{"compound": "Cd2Hg3Te5", "space_group": "Imm2", "system": "(100) surface, 4.6 Å film", "method": "PBEsol+D3", "VBM depth below vacuum [eV]": 5.20}
{"compound": "Ca2V2O7", "space_group": "C2/m", "system": "(110) surface, 11.2 Å film", "method": "DFT (PBEsol)", "VBM depth below vacuum [eV]": 6.83}
{"compound": "Ga3Al2P2Sb3", "space_group": "No. 160", "system": "(11-20)-oriented surface, film 4.1 angstroms in thickness", "method": "DFT (PBEsol)", "VBM depth below vacuum [eV]": 5.25}
{"compound": "InGa4As2Sb3", "space_group": "No. 160", "system": "(11-20)-oriented surface, film 8.5 angstroms in thickness", "method": "DFT (PBEsol)", "VBM depth below vacuum [eV]": 4.71}
{"compound": "Fr2RbNbTe4", "space_group": "No. 121", "system": "(100)-oriented surface, film 13.8 angstroms in thickness", "method": "DFT (PBEsol)", "remark": "doubtful: the cells may differ in a second way, such as a distortion that only some of them made, so their differences needn't come from the stated change", "VBM depth below vacuum [eV]": 4.86}
{"compound": "GaAs", "space_group": "No. 136", "system": "(100)-oriented surface, film 6.9 angstroms in thickness", "method": "DFT (r2SCAN)", "VBM depth below vacuum [eV]": 5.30, "experiment": "GaAs (F-43m): ionisation energy = 5.54 eV ((100) face, average over various surface reconstructions)"}
{"compound": "SrCuBi", "space_group": "No. 187", "system": "(11-20)-oriented surface, film 9.1 angstroms in thickness", "method": "hybrid DFT (HSE06)", "VBM depth below vacuum [eV]": 3.47}
{"compound": "Na2AgCl3", "space_group": "Immm", "system": "(001) surface, 11.7 Å film", "method": "hybrid DFT (HSE06)", "VBM depth below vacuum [eV]": 6.11}
{"compound": "SnS", "space_group": "No. 87", "system": "(100)-oriented surface, film 11.1 angstroms in thickness", "method": "MS-PBEl", "VBM depth below vacuum [eV]": 5.13, "experiment": "SnS (Pnma): ionisation energy = 4.71 eV (single crystal, (100) face, XPS valence band edge and secondary electron cutoff)"}
{"compound": "In5Ga3Te2Se6", "space_group": "No. 8", "system": "2D slab, layer count 2", "method": "N12", "remark": "doubtful", "VBM depth below vacuum [eV]": 5.18}
{"compound": "EuCoO3", "space_group": "No. 62", "system": "(100)-oriented surface, film 10.6 angstroms in thickness", "method": "hybrid DFT (HSE06)", "remark": "doubtful", "VBM depth below vacuum [eV]": 6.86}
{"compound": "RbHgF2Br", "space_group": "No. 11", "system": "(110)-oriented surface, film 7.8 angstroms in thickness", "method": "DFT (PBEsol)", "VBM depth below vacuum [eV]": 6.76}
{"compound": "In3GaSe4", "space_group": "No. 6", "system": "2D slab, layer number N = 1", "method": "HSE06@PBE", "remark": "doubtful", "VBM depth below vacuum [eV]": 6.37}
{"compound": "β-SrHN", "system": "(010)-oriented surface, film 9.7 angstroms in thickness", "method": "DFT (r2SCAN)", "VBM depth below vacuum [eV]": 2.84}
{"compound": "Al2PAs", "space_group": "No. 166", "system": "(11-20)-oriented surface, film 3.6 angstroms in thickness", "method": "DFT (PBEsol)", "VBM depth below vacuum [eV]": 4.55}
{"compound": "MgAgInSe3", "space_group": "No. 8", "system": "(010)-oriented surface, film 6.4 angstroms in thickness", "method": "TASK", "VBM depth below vacuum [eV]": 5.63}
{"compound": "GaTeSiAs", "space_group": "No. 156", "system": "2D slab, layer count 3", "method": "GAM", "remark": "doubtful", "VBM depth below vacuum [eV]": 5.18}
{"compound": "ZnVO3", "space_group": "No. 63", "system": "(010)-oriented surface, film 20.3 angstroms in thickness", "method": "r²SCAN+rVV10", "VBM depth below vacuum [eV]": 5.63}
{"compound": "In2Se", "space_group": "No. 194", "system": "(0001)-oriented surface, film 11.3 angstroms in thickness", "method": "r²SCAN-L", "VBM depth below vacuum [eV]": 3.52}
{"compound": "BaZnTiSe4", "space_group": "No. 125", "system": "(100)-oriented surface, film 12.2 angstroms in thickness", "method": "DFT (LDA)", "VBM depth below vacuum [eV]": 5.95}
{"compound": "InAlS2Se", "space_group": "Cmc21", "system": "sheet, 2 layers", "method": "SCAN+rVV10", "VBM depth below vacuum [eV]": 6.89}
{"compound": "Sn2SSe", "space_group": "Pmc21", "system": "sheet, 2 layers", "method": "HSE06@PBE", "remark": "doubtful", "VBM depth below vacuum [eV]": 4.61}
{"compound": "CrGeO4", "space_group": "No. 109", "system": "(110)-oriented surface, film 4.4 angstroms in thickness", "method": "DFT (PBEsol)", "VBM depth below vacuum [eV]": 6.49}
{"compound": "Sc4GeTe4", "space_group": "C2/m", "system": "(110) surface, 15.1 Å film", "method": "MVS", "VBM depth below vacuum [eV]": 4.77}